First-principles data

compound; symmetry; functional; mean atomic volume [Å³/atom]; expt.
spinel Na2WO4; -; PET-OMat-S (machine-learned potential); 14.3; volume = 13.59 Å³/atom (298 K, diffraction)
zinc-blende SnGe; -; PET-OMAD-S (machine-learned potential); 28.5; -
S-phase MgCuAl2; -; PBEsol; 16.2; volume = 16.55 Å³/atom (diffraction)
B4P3N; P63mc; GFN1-xTB (tight binding); 10.3; -
LaNiBP; P4/nmm; MACE-MPA-0 (machine-learned potential); 16.7; -
SrCaSi4; P2/c; r2SCAN; 21.7; -
Ga2Al2N2AsP; Pm; MACE-MPA-0 (machine-learned potential); 16.3; -
RuNbO4; Cmmm; r2SCAN; 11.2; -
hexagonal diamond Si; P63/mmc; PBEsol; 20.0; Si (Fd-3m): volume = 20.02 Å³/atom (300 K, diffraction)
Cd6Te5Se; P31m; PBE; 35.3; -
Hf4PdCd; C2/m; PBE; 20.8; -
GaS; P-6m2; PBE+D3(BJ); 21.4; GaS (P63/mmc): volume = 21.57 Å³/atom (diffraction)
CoSi; Pnma; MACE-MPA-0 (machine-learned potential); 11.6; -
ScTaGa2Si2; C2; PBE; 16.6; -
Zn4TeS3; P-43m; MACE-MPA-0 (machine-learned potential); 22.6; -
Sc3Ga2AlN6; Cm; MACE-MPA-0 (machine-learned potential); 12.8; -